Computed values

- Cd7HgS7Se (space group Cm), Ga on the Cd site (site 4 of 5), sublattice concentration 1/14: DFT (LDA) theoretical maximum gap around the Fermi energy 0.532 eV, theoretical HOMO-LUMO gap 0.000 eV
- Ag2AlGaS2Te2 (space group C2): DFT-PBEsol formation energy -0.41 eV/atom
- B2 YbZn (space group Pm-3m), Au on the Zn site, sublattice concentration 1/16: DFT-r2SCAN (remark: doubtful) avg. dopant–NN distance (8 neighbors) 3.056 angstrom, relative change in mean atomic volume 0.068 %
- Mn2Co21B6 (space group Fm-3m), Ga on the B site, sublattice concentration 1/6: DFT-PBEsol substitution energy E_sub 2.72 eV
- full-Heusler TiFe2Si: SevenNet-l3i5 (machine-learned potential) longitudinal sound velocity vl (polycrystalline) 7.186 km s⁻¹, aggregate shear-wave velocity VS 3.359 km s⁻¹, Debye temperature derived from elastic moduli 498.4 K
- HfCo3Al2 (space group P-3m1), Ga on the Co site (next to 4 Al and 4 Hf), sublattice concentration 1/18: DFT-r2SCAN density of states N(E) averaged over approximately EF ± 0.4 eV 0.415 states/eV per atom, degree of spin polarisation around EF 19.25 %, net spin magnetisation per cell 9.326 Bohr magnetons, largest local spin magnetic moment μ_spin 0.988 Bohr magnetons
- Zr2PS2 (space group R-3m), C on the S site, sublattice concentration 1/14: HSE06+D3(BJ) density of states N(E) averaged over approximately EF ± 0.4 eV 0.187 states/eV per atom
- ZrRhNiIn (space group F-43m): DFT-r2SCAN unit cell dimension a 6.391 angstrom
- ZnCrNiO4 (space group Imma), F on the O site (next to 1 Cr, 2 Ni and 1 Zn), sublattice concentration 1/16: DFT-r2SCAN substitution energy E_sub -1.32 eV
- Au5Sb3 (space group Pmm2): TM (remark: doubtful) density of states N(E) averaged over approximately EF ± 0.4 eV 0.348 states/eV per atom
- Bi2SbGaTe6 (space group Pm), nanosheet, 2L: DFT-PBEsol electron affinity χ 4.93 eV
- GaAl2N3 (space group C2/m), neutral N vacancy (site 1 of 4), 48-atom cell: DFT-PBEsol theoretical maximum gap around the Fermi energy 2.244 eV, theoretical HOMO-LUMO gap 0.000 eV [measured: GaAl2N3 (alloy, P63mc): band gap = 4.87 eV (film, optical transmittance and reflectance)]
- Ti8Al7Ge (space group Immm), closely spaced impurity pair: DFT-r2SCAN density of states N(E) averaged over approximately EF ± 0.4 eV 0.741 states/eV per atom, pair interaction energy E_int (negative values indicate attraction) 0.055 eV
- MgHfIr2(110) surface (space group P4/mmm), slab thickness = 4.5 Å: DFT-r2SCAN γ_surf 1.96 J/m2
- LuMn2Ge2 (space group I4/mmm): PET-OMat-S (machine-learned potential) average volume per atom 16.3 Å3/atom
- Na3CrH6 (space group R-3), Cd on the Cr site, sublattice concentration 1/7: DFT (LDA) (remark: doubtful: it includes the strain energy of another functional's geometry) substitution energy E_sub 2.38 eV
- Zr4NbCN4 (space group Cm), neutral C interstitial, 30 atoms per supercell: DFT-r2SCAN maximum displacement of a host atom from its unrelaxed position 0.625 angstrom
- Li3Cu2O4 (space group C2/m): BEEF-vdW average volume per atom 10.5 Å3/atom [measured: volume = 9.74 Å³/atom (diffraction)]
- NiTeO2 (space group P1): DFT-PBEsol largest local spin magnetic moment μ_spin 1.095 Bohr magnetons
- 1T-platinum diselenide (space group P-3m1), Y on the Pt site, sublattice concentration 1/9: HSE06+D3(BJ) density of states N(E) averaged over approximately EF ± 0.4 eV 0.197 states/eV per atom
- ScTiSnN (space group P-3m1): DFT-PBEsol density of states N(E) averaged over approximately EF ± 0.4 eV 0.488 states/eV per atom
- LiAgScAlSe4 (space group I-4): DFT (LDA) (remark: doubtful: it includes the strain energy of another functional's geometry) formation energy -0.98 eV/atom
- Rb2AgCoCl6 (space group P-3m1): DFT-HSE06 theoretical Eg 2.72 eV
- FePt (space group C2/m), (100) surface, 4.3 Å film: DFT-PBEsol avg. NN distance rNN 2.536 angstrom, film thickness t from the outermost nuclear positions 2.181 angstrom, shortest nearest-neighbor distance 2.534 angstrom